DFT results

formula & space group & system & functional & remark & result & lab value \\
\hline
AlGaP$_2$ & P3m1 & - & DFT-LDA & - & lattice parameter a 3.821 Å; unit-cell edge length c 6.296 Å; theoretical density 3.309 g/cc; avg. NN distance r$_{NN}$ 2.344 Å; shortest center-to-vertex distance in the P coordination polyhedron 2.344 Å; first-shell P bond distance (max.) 2.365 Å & - \\
SiTeO$_4$ & Cmmm & at 10 GPa & DFT (PBE) & - & lattice parameter a 6.629 Å; lattice parameter b 6.619 Å; unit-cell edge length c 2.930 Å; theoretical density 5.675 g/cc; avg. NN distance r$_{NN}$ 1.853 Å; shortest center-to-vertex distance in the O coordination polyhedron 1.754 Å & - \\
Ag$_2$Li & P$\bar{6}$2m & - & DFT (PBE) & - & lattice parameter a 7.765 Å; unit-cell edge length c 2.874 Å; theoretical density 7.391 g/cc; avg. NN distance r$_{NN}$ 2.718 Å; shortest center-to-vertex distance in the Ag coordination polyhedron 2.685 Å; first-shell Ag bond distance (max.) 2.974 Å & - \\
Sn$_2$CdO$_3$ & C2/m & - & r2SCAN meta-GGA & - & lattice parameter a 9.959 Å; lattice parameter b 5.489 Å; unit-cell edge length c 8.512 Å; theoretical density 6.209 g/cc; avg. NN distance r$_{NN}$ 2.159 Å; lattice parameter β (conventional cell) 113.8 degrees & - \\
tetragonal palladium(II) sulfide & - & - & DFT (PBE) & - & lattice parameter a 6.517 Å; unit-cell edge length c 6.676 Å; theoretical density 6.488 g/cc; avg. NN distance r$_{NN}$ 2.350 Å & a = 6.43, c = 6.63 Å (tetragonal), density = 6.6 g/cm³ (tetragonal, 298.15 K) \\
SnInAg$_6$ & P4/mmm & -4.5% biaxial strain in the (001) plane & r2SCAN meta-GGA & - & lattice parameter a 5.655 Å; unit-cell edge length c 4.502 Å; theoretical density 10.16 g/cc; avg. NN distance r$_{NN}$ 2.821 Å; shortest center-to-vertex distance in the Ag coordination polyhedron 2.814 Å; first-shell Ag bond distance (max.) 3.017 Å & - \\
InBeN & Cmce & - & DFT (PBEsol) & - & lattice parameter a 10.71 Å; lattice parameter b 5.871 Å; unit-cell edge length c 5.026 Å; theoretical density 5.797 g/cc; avg. NN distance r$_{NN}$ 1.879 Å; shortest center-to-vertex distance in the Be coordination polyhedron 1.623 Å & - \\
Ge$_4$Si & C2/m & - & DFT (PBEsol) & - & lattice parameter a 13.21 Å; lattice parameter b 3.985 Å; unit-cell edge length c 9.753 Å; theoretical density 4.738 g/cc; avg. NN distance r$_{NN}$ 2.418 Å; lattice parameter β (conventional cell) 119.5 degrees & - \\
AlHf$_4$SiC$_2$ & Pm & at 20 GPa & DFT (PBEsol) & - & lattice parameter a 4.858 Å; lattice parameter b 3.143 Å; unit-cell edge length c 7.371 Å; theoretical density 11.84 g/cc; avg. NN distance r$_{NN}$ 2.231 Å & - \\
Hf1 S8 Sn2 Ta1 & - & ultrathin sheet & DFT (PBEsol) & - & lattice parameter a 3.546 Å; lattice parameter b 12.80 Å; avg. NN distance r$_{NN}$ 2.502 Å; z$_{max}$ − z$_{min}$ of the atomic positions 3.020 Å; shortest center-to-vertex distance in the Hf coordination polyhedron 2.526 Å; first-shell Hf bond distance (max.) 2.567 Å & - \\
AlIn$_2$As$_3$ & I$\bar{4}$m2 & -3% uniaxial strain along [110] & r2SCAN meta-GGA & - & lattice parameter a 4.173 Å; unit-cell edge length c 18.08 Å; theoretical density 5.082 g/cc; avg. NN distance r$_{NN}$ 2.549 Å; shortest center-to-vertex distance in the Al coordination polyhedron 2.481 Å; first-shell Al bond distance (max.) 2.481 Å & - \\
InS (indium(II) sulfide) & Pnnm & +2.4% biaxial strain in the (100) plane & DFT (PBE) & - & lattice parameter a 4.643 Å; lattice parameter b 10.94 Å; unit-cell edge length c 4.093 Å; theoretical density 4.694 g/cc; avg. NN distance r$_{NN}$ 2.555 Å; shortest center-to-vertex distance in the S coordination polyhedron 2.555 Å & InS (Pnnm): a = 4.443, b = 10.642, c = 3.94 Å (diffraction, on the paper's own axes); unstrained InS (orthorhombic, Pnnm): density = 5.2 g/cm³ (298 K) \\
ZrAg$_2$BaTe$_4$ & Cmm2 & at 1 GPa & DFT (PBE) & - & lattice parameter a 8.738 Å; lattice parameter b 10.51 Å; unit-cell edge length c 5.935 Å; theoretical density 5.819 g/cc; avg. NN distance r$_{NN}$ 2.840 Å; shortest center-to-vertex distance in the Te coordination polyhedron 2.722 Å & - \\
Rh$_5$Y$_6$Gd$_2$B$_{12}$ & C2/m & - & PBE+U & - & lattice parameter a 28.24 Å; lattice parameter b 3.637 Å; unit-cell edge length c 7.352 Å; lattice parameter β (conventional cell) 104.5 degrees & - \\
TiCl$_4$ (titanic chloride) & C2/c & - & PBE+D3(BJ) & doubtful & lattice parameter a 11.68 Å; lattice parameter b 7.197 Å & - \\
MoPtS$_4$ & P2/m & - & rev-vdW-DF2 & - & lattice parameter a 5.245 Å; lattice parameter b 3.405 Å; unit-cell edge length c 6.237 Å; theoretical density 6.252 g/cc; avg. NN distance r$_{NN}$ 2.415 Å; lattice parameter β (conventional cell) 91.15 degrees & - \\